First-principles data

trigonal HfMoSe2Te2 (space group P3m1, no. 156) was studied in PET-OMAD-S (machine-learned potential) (remark: doubtful: it includes the strain energy of another functional's geometry), where its E_f equals -0.61 eV per atom.
Within rSCAN, monoclinic Ge3Ni2Ru2SiSr2 (space group C2, no. 5) (remark: doubtful: it includes the strain energy of another functional's geometry) is found to have an E_f of -0.56 eV per atom.
Within MS-B86bl, SrYAl4 (space group I-4m2) is found to have an E_f of -0.28 eV per atom.
HfSiO4 (space group I41/amd) was studied in mBEEF, where its E_f equals -3.47 eV per atom. When it is measured, the formation enthalpy is -2050 kJ/mol (powder, 298 K, drop solution calorimetry).
Within SCAN, trigonal rubidium sodium zinc antimonide RbNaZn2Sb2 (space group P-3m1, no. 164) (remark: doubtful: it includes the strain energy of another functional's geometry) is found to have an E_f of -0.40 eV per atom.
tetragonal BeCdSn2Bi4 intermetallic (space group I-4, no. 82) was studied in GGA-PBEsol, where its E_f equals 0.17 eV per atom.
Within r²SCAN, HfAgNiAl (space group P63mc) is found to have an E_f of -0.33 eV per atom.
AuBiOSe (space group Cmme) was studied in GGA-PBEsol, where its E_f equals -0.63 eV per atom.
rhombohedral C5Ge2Sn (space group R3m, no. 160) was studied in WC (remark: doubtful: it includes the strain energy of another functional's geometry), where its E_f equals 1.02 eV per atom.
Within r²SCAN, rhombohedral scandium bismuth arsenide Sc2BiAs (space group R-3m, no. 166) is found to have an E_f of -1.21 eV per atom.
Within LDA, orthorhombic cadmium mercury zinc telluride Cd2HgZnTe4 (space group Pmm2, no. 25) is found to have an E_f of -0.32 eV per atom.
AlAsO4 (space group Cmmm) was studied in HSE (remark: doubtful: it includes the strain energy of another functional's geometry), where its E_f equals -2.08 eV per atom. In the lab, AlAsO4 (P3121) shows a formation enthalpy of -2.4721 eV/atom (298.15 K).
orthorhombic CHf2MoN2 (space group Imm2, no. 44) was studied in rMS-RPBEl (remark: doubtful: it includes the strain energy of another functional's geometry), where its E_f equals -0.99 eV per atom.
monoclinic AlCa2Ga3La2Si4 (space group Cm, no. 8) was studied in HSE, where its E_f equals -0.59 eV per atom.
Within PET-OMat-S (machine-learned potential), monoclinic C6HfSi4Zr (space group Cm, no. 8) is found to have an E_f of -0.08 eV per atom.
Within HSE, orthorhombic AlAs2In2Sb (space group Imm2, no. 44) (remark: doubtful: it includes the strain energy of another functional's geometry) is found to have an E_f of -0.34 eV per atom.
Cu3Mn (space group R-3m) was studied in vdW-DF-C09 (remark: not the ground state; doubtful: it includes the strain energy of another functional's geometry), where its E_f equals 0.22 eV per atom.
hexagonal CdYZn4 intermetallic (space group P6/mmm, no. 191) was studied in MACE-MPA-0 (machine-learned potential), where its E_f equals -0.27 eV per atom.
rhombohedral GaInPSb (space group R3m, no. 160) was studied in LDA, where its E_f equals -0.13 eV per atom.
cubic barium indium oxide Ba3InO (space group Pm-3m, no. 221) was studied in GGA-PBEsol, where its E_f equals -1.30 eV per atom.
Within GGA-PBEsol, orthorhombic magnesium mercury thorium nitride MgHgTh2N4 (space group Pmm2, no. 25) is found to have an E_f of -0.96 eV per atom.
tetragonal Cd4HgS4Te (space group I-4m2, no. 119) was studied in r²SCAN, where its E_f equals -0.63 eV per atom.
orthorhombic Sc2AgZn intermetallic (space group Cmcm, no. 63) was studied in GGA-PBEsol, where its E_f equals -0.34 eV per atom.
Within PET-OMAD-S+D3(BJ) (machine-learned potential), rhombohedral potassium lithium antimonide KLi2Sb (space group R-3m, no. 166) is found to have an E_f of -0.59 eV per atom.
Within r²SCAN+rVV10, tetragonal Ag8Al intermetallic (space group I4/mmm, no. 139) is found to have an E_f of -0.02 eV per atom.
Within r²SCAN, monoclinic AgGaSeTe (space group Cc, no. 9) is found to have an E_f of -0.43 eV per atom.
cubic platinum iridium silicide PtIrSi (space group F-43m, no. 216) was studied in HSE (remark: doubtful: it includes the strain energy of another functional's geometry), where its E_f equals -0.83 eV per atom.
monoclinic Ge4S2SnTe3 (space group Cm, no. 8) was studied in optB86b-vdW, where its E_f equals -0.26 eV per atom.
tetragonal SSeTe2Zn4 (space group I-42m, no. 121) was studied in r²SCAN+D3(BJ)-ATM, where its E_f equals -0.69 eV per atom.
Within r²SCAN, rhombohedral indium aluminum nitride In6AlN7 (space group R3m, no. 160) (remark: doubtful: two programs disagree under PBEsol) is found to have an E_f of -0.24 eV per atom.
orthorhombic As3La4Pt4Sb (space group Imm2, no. 44) was studied in r²SCAN+SOC (remark: doubtful: it includes the strain energy of another functional's geometry), where its E_f equals -1.41 eV per atom.
Mg2LaNbO6 (space group R3) was studied in GGA-PBEsol, where its E_f equals -2.94 eV per atom.